formula; symmetry; case; experiment; method; result
NiRb2Br5; No. 107; fixed Cs2NiBr5 cell; -; hybrid DFT (HSE06); max. atomic spin moment ms 1.141 μB
Cs2RbNi3H9; R-3m; -; -; DFT-LDA; average DOS within approximately ±0.4 eV of the Fermi level 0.249 states/eV per atom
V2Hf2CN2; No. 44; -; -; PET-OMat-S (machine-learned potential); heat of formation -1.03 eV atom⁻¹
PdBa2H4; No. 139; -; -; DFT (PBEsol); heat of formation -0.55 eV atom⁻¹
tetragonal silicon(IV) sulfide; -; -; "a = 5.42, c = 8.718 Å (diffraction); SiS2 (orthorhombic, Ibam): density = 2.04 g/cm³"; DFT (r2SCAN); "length of lattice vector a 5.543 Å; lattice parameter c 8.697 Å; ρ 2.292 g cm⁻³; average nearest-neighbor distance 2.136 Å; mean separation ⟨d⟩ between silicon and its 4 closest neighbors 2.136 Å"
ZnPd2MgSr; No. 119; -; -; DFT (PBEsol); B0 71 GPa
AgCuMnSiTe4; I-4; -; -; PBEsol+SOC; calculated bandgap 0.00 eV
Ga6HfY; No. 123; -; -; DFT (PBEsol); "softest optical mode frequency at q = 0 (negative if unstable) 86.44 1/cm; basal-plane ρe-ph at 300 K 14.43 μΩ-cm; c-axis ρe-ph at 300 K 13.64 μΩ-cm; λ 0.396; electronic mean free path at T = 300 K 10.57 nm"